- rhombohedral AlMn2O6Re (R3): PBE+U lattice constant a 5.222 Å, lattice constant c 13.54 Å
- CdSb-type SbZn, +1% [100] uniaxial strain: MACE-MPA-0+D3(BJ) (machine-learned potential) lowest optical phonon at the zone centre (negative if imaginary) 32.61 cm⁻¹
- cubic BiLi3 (Fm-3m): PBEsol bulk modulus 30 GPa
- rhombohedral ordered In1.5Ga0.5O3 (R3): PBE formation energy -1.54 eV per atom
- 1T-NiTe2 (P-3m1), +2% biaxial strain in the (0001) plane: LDA lowest optical phonon at the zone centre (negative if imaginary) 79.66 cm⁻¹
- zinc-blende CSn: PBE volume 16.4 Å³ per atom
- tetragonal C3HfTaW (I4mm): PBE density 14.15 g/cm³, mean distance to the nearest neighbour 2.229 Å, lattice constant a 3.176 Å, lattice constant c 13.47 Å, mean distance from the Hf site to its 6 nearest neighbours 2.258 Å
- cubic CV, (001) in-plane biaxial strain of +0.8%: LDA density of states within about 0.2 eV of the Fermi level 0.563 states/eV per atom, mean Fermi velocity 4.660 10⁵ m/s
- monoclinic HfSSe (P21/m), -1.6% [001] uniaxial strain: PBE+D3(BJ) energy relative to the unstrained cell 2.382 meV/atom, uniaxial stress, positive in tension -2.006 GPa
- trigonal HfNW (P31m), (11-20) in-plane biaxial strain of +1.6%: r2SCAN lattice constant a 5.351 Å, lattice constant c 5.049 Å, density 15.19 g/cm³, mean distance to the nearest neighbour 2.134 Å, shortest distance from N to its first shell of neighbours 2.062 Å, longest distance from N to its first shell of neighbours 2.257 Å
- trigonal ordered GaP0.5As0.5 (P3m1): GFN1-xTB (tight binding) elastic constant C44 29.40 GPa, Poisson's ratio (Hill average) 0.276, Vickers hardness (empirical estimate) 4.988 GPa, longitudinal speed of sound in a polycrystal 4.933 km/s, transverse speed of sound in a polycrystal 2.743 km/s, elastic Debye temperature 318.9 K
- trigonal Al2N3Sc (P3m1), (0001) in-plane biaxial strain of +2%: GW (G0W0 from LDA) calculated band gap 4.05 eV
- Ru, (0001) in-plane biaxial strain of +2.25%: PBEsol lowest optical phonon at the zone centre (negative if imaginary) 194.3 cm⁻¹
- hexagonal SnSrTe3 (P63/mmc): PBEsol formation energy -0.54 eV per atom
- monoclinic HfO6Zr2 (C2), -3% [001] uniaxial strain: HSE06@PBE calculated smallest direct gap 6.188 eV
- rhombohedral C5Si4Ta (R3m): GFN1-xTB (tight binding) volume 11.8 Å³ per atom
- Pb2ZrTiO6 (P4mm), -2% biaxial strain in the (001) plane: HSE06 calculated smallest direct gap 3.898 eV
- rhombohedral BiLi2NbO6 (R3), (0001) in-plane biaxial strain of -1%: MACE-MPA-0 (machine-learned potential) volume 11.5 Å³ per atom
- molybdomenite (O3PbSe), (001) in-plane biaxial strain of +1.6%: r2SCAN+rVV10 (remark: without LO-TO splitting) highest zone-center phonon 789 cm⁻¹
- PtPdNi2Ge4 (Pm), +2.4% biaxial strain in the (001) plane: PBEsol density of states within about 0.2 eV of the Fermi level 0.265 states/eV per atom, energy relative to the unstrained cell 10.91 meV/atom, mean in-plane stress, positive in tension 4.973 GPa
- Hf2SnO6 (P-3m1): r2SCAN+rVV10 hole mass (harmonic mean over directions) 0.959 m_e
- orthorhombic Ba3O9TaTi2 (Cmmm), +1% uniaxial deformation along [001], cell otherwise fixed: PBEsol density of states within about 0.4 eV of the Fermi level 0.192 states/eV per atom, energy relative to the unstrained cell 1.324 meV/atom, uniaxial stress, positive in tension 3.220 GPa
- rhombohedral C2CaMnO6 (R-3), constrained to the CaMgC2O6 lattice: mBJ magnetic moment 0.50 μB per atom
- orthorhombic AsBC2 (Pmm2), (100) in-plane biaxial strain of +1%: PBE calculated band gap 0.00 eV
- orthorhombic NbO8TiV2 (Pmmm), P = 10 GPa: PBEsol longest distance from V to its first shell of neighbours 1.943 Å, change in volume -3.845 %
- Zn4Te3Se (P-43m): PBEsol bulk modulus 53 GPa
- tetragonal HgMnSTe (P4/mmm), P = 1.5 GPa: SevenNet-0 (machine-learned potential) volume 23.3 Å³ per atom
- Fe2Ni3 (P-3m1), -3% biaxial strain in the (0001) plane: PBE (remark: doubtful: the run may have ended in a false, metastable or unconverged electronic or spin state) density of states within about 0.2 eV of the Fermi level 1.228 states/eV per atom, spin polarisation near the Fermi level -32.46 %, largest spin moment on one atom 2.402 μB, energy relative to the unstrained cell 34.09 meV/atom, mean in-plane stress, positive in tension -11.38 GPa
- orthorhombic Ge2HfO8Sn (Cmm2): PET-MAD-S 1.6 (machine-learned potential) (remark: without LO-TO splitting) highest zone-center phonon 827 cm⁻¹
- rhombohedral Ca3O6W (R-3), (0001) in-plane biaxial strain of +1%: r2SCAN+rVV10 calculated band gap 3.60 eV; vs expt.: unstrained Ca3O6W (P21/c): band gap 3.6 eV (powder, diffuse reflectance)
- rhombohedral BiSb7 (R3m): MACE-MPA-0 (machine-learned potential) lowest optical phonon at the zone centre (negative if imaginary) 39.01 cm⁻¹
- tetragonal CoF6K2Mn (P4/mmm), +2.4% [100] uniaxial strain: r2SCAN (remark: not the ground state) magnetic moment 0.79 μB per atom